{"compound": "Pu2O2S (plutonium(III) oxysulfide)", "space_group": "P-3m1", "system": "+2.4% [0001] uniaxial strain, lateral dimensions fixed", "method": "r²SCAN", "remark": "doubtful", "calculated energy band gap [eV]": 0.0}
{"compound": "Ca2ZrPt7P3", "space_group": "I-4m2", "method": "SevenNet-l3i5 (machine-learned potential)", "softest optical mode frequency at q = 0 (negative if unstable) [cm-1]": 36.39}
{"compound": "Ta2W5", "space_group": "R-3m", "method": "PET-MAD-S 1.6 (machine-learned potential)", "ΔHf [eV per atom]": -0.1}
{"compound": "Sc3CoGa3Ge2", "space_group": "P-62m", "method": "GGA-PBEsol", "ΔHf [eV per atom]": -0.7}
{"compound": "Co2Pt3Ni2", "space_group": "I4mm", "system": "under uniaxial strain of +1.2% in the [110] direction", "method": "r²SCAN", "magnetization M [μB per atom]": 0.9}
{"compound": "NbS2 (niobium disulfide)", "space_group": "P63/mmc", "system": "starting from the P63/mmc structure", "method": "rVV10", "mean atomic volume [Å^3/atom]": 20}
{"compound": "CoNiGe2Si2", "space_group": "R3m", "system": "(0001)-plane biaxial strain: +3%, cell clamped out of plane", "method": "rMS-RPBEl", "density of electronic states g(E) within roughly 0.2 eV on either side of the Fermi level [states/eV per atom]": 0.250}
{"compound": "tetragonal zirconia", "system": "under +2.25% shear between [100] and [001]", "method": "GGA-PBEsol", "remark": "doubtful", "harmonic average of the effective mass of holes over crystal directions [m_0]": 1.545}
{"compound": "Sr2ZrPbO6", "space_group": "Pmna", "method": "GGA-PBEsol", "remark": "doubtful", "average high-frequency dielectric constant": 5.308, "long-wavelength index of refraction (isotropic average)": 2.304}
{"compound": "MgZrPd2", "space_group": "P4/mmm", "method": "PET-MAD-S 1.6 (machine-learned potential)", "mean atomic volume [Å^3/atom]": 18}
{"compound": "Cd2SnS3", "space_group": "C2/m", "system": "C2/m-ordered", "method": "r²SCAN", "average electron effective mass [m_0]": 0.24}
{"compound": "Li2InGaSe4", "space_group": "I-42m", "method": "HSE", "remark": "doubtful: it relaxed to a cell whose proportions differ from the given one's by over 8%", "ΔHf [eV per atom]": -0.9}
{"compound": "In3LaAs2", "space_group": "P-3m1", "system": "on the lattice of Li3LaAs2", "method": "r²SCAN", "R at 589 nm [%]": 70.71, "optical constant n at 589 nm": 2.780, "589 nm extinction coefficient": 4.866, "optical constant n at 193 nm": 0.858, "193 nm extinction coefficient": 2.328}
{"compound": "Sr2MoCdO6", "space_group": "Fm-3m", "method": "HSE", "remark": "doubtful", "harmonic average of the effective mass of holes over crystal directions [m_0]": 0.608}
{"compound": "CoZn6Pd", "space_group": "P4/mmm", "system": "at a pressure of 20 GPa", "method": "DFT-LDA", "density of electronic states g(E) within roughly 0.2 eV on either side of the Fermi level [states/eV per atom]": 0.456}
{"compound": "Ag2CdZn3Ga2S8", "space_group": "P1", "system": "+3% [010] uniaxial strain, lateral dimensions fixed", "method": "r²SCAN", "average nearest-neighbor distance [Å]": 2.356, "shortest Cd nearest-neighbour distance [Å]": 2.537, "maximum distance from Cd to its first-shell neighbors [Å]": 2.563}
{"compound": "Ti8Fe6IrRh", "space_group": "I4/mmm", "method": "r2SCAN+rVV10", "remark": "doubtful", "ΔHf [eV per atom]": -0.4}
{"compound": "YNi2Mg3", "space_group": "P6/mmm", "method": "optB86b-vdW", "ΔHf [eV per atom]": -0.1}
{"compound": "rock-salt TlCl", "space_group": "Fm-3m", "system": "+2% biaxial strain in the (110) plane", "method": "AM05", "energy relative to the unstrained structure [meV/atom]": 2.386, "mean in-plane stress (negative in compression) [GPa]": 0.549}
{"compound": "WIrCoCu", "space_group": "F-43m", "system": "at a pressure of 4 GPa", "method": "GGA-PBEsol", "density of electronic states g(E) within roughly 0.2 eV on either side of the Fermi level [states/eV per atom]": 0.594, "Fermi-surface average of vF [10⁵ m/s]": 2.679, "spin polarization near EF [%]": 50.45, "largest local spin magnetic moment μ_spin [μB]": 0.913}
{"compound": "GeSi4C4Sn", "space_group": "Cm", "method": "PET-MAD-S 1.6 (machine-learned potential)", "remark": "without LO-TO splitting", "highest phonon wavenumber at q = 0 (without LO–TO splitting) [cm-1]": 792}
{"compound": "MnFe5Co6", "space_group": "Cmmm", "method": "r²SCAN", "magnetization M [μB per atom]": 2.2}
{"compound": "ZrFePd2", "space_group": "I4/mmm", "method": "HSEsol", "magnetization M [μB per atom]": 0.8}
{"compound": "Ag2MnTeO6", "space_group": "R3", "method": "HSE", "calculated energy band gap [eV]": 2.5}
{"compound": "MnFe5Ni2", "space_group": "P42/mmc", "method": "GGA-PBEsol", "magnetization M [μB per atom]": 1.8}
{"compound": "Bi2Se3 (bismuth selenide)", "space_group": "R-3", "method": "GGA-PBEsol", "mean atomic volume [Å^3/atom]": 31, "measured": "Bi2Se3 (R-3m): volume 28.38 Å³/atom (diffraction)"}
{"compound": "AgAuCl4 (silver tetrachloroaurate)", "space_group": "C2/m", "system": "+4.5% [001] uniaxial strain, lateral dimensions fixed", "method": "GW (G0W0 from PBE)", "calculated direct band gap [eV]": 3.114}
{"compound": "MgSnH6", "space_group": "R-3", "method": "GGA-PBEsol", "mean atomic volume [Å^3/atom]": 10}
{"compound": "Co2HfSi2", "space_group": "I4/mmm", "system": "under uniaxial strain of +2% in the [110] direction", "method": "r²SCAN", "mean transverse normal strain [%]": -0.444}
{"compound": "rhombohedral KNbO3", "space_group": "R3m", "method": "WC", "mean atomic volume [Å^3/atom]": 13, "measured": "KNbO3 (P4mm): volume 12.98 Å³/atom (diffraction)"}
{"compound": "Sc2FeAl4Si2", "space_group": "I4/mmm", "method": "r²SCAN", "a-axis lattice constant [Å]": 3.985, "unit-cell edge length c [Å]": 18.75, "density [g/cm³]": 3.455, "average nearest-neighbor distance [Å]": 2.539}
{"compound": "In3N2As", "space_group": "I-4m2", "method": "MACE-MPA-0 (machine-learned potential)", "mean atomic volume [Å^3/atom]": 20}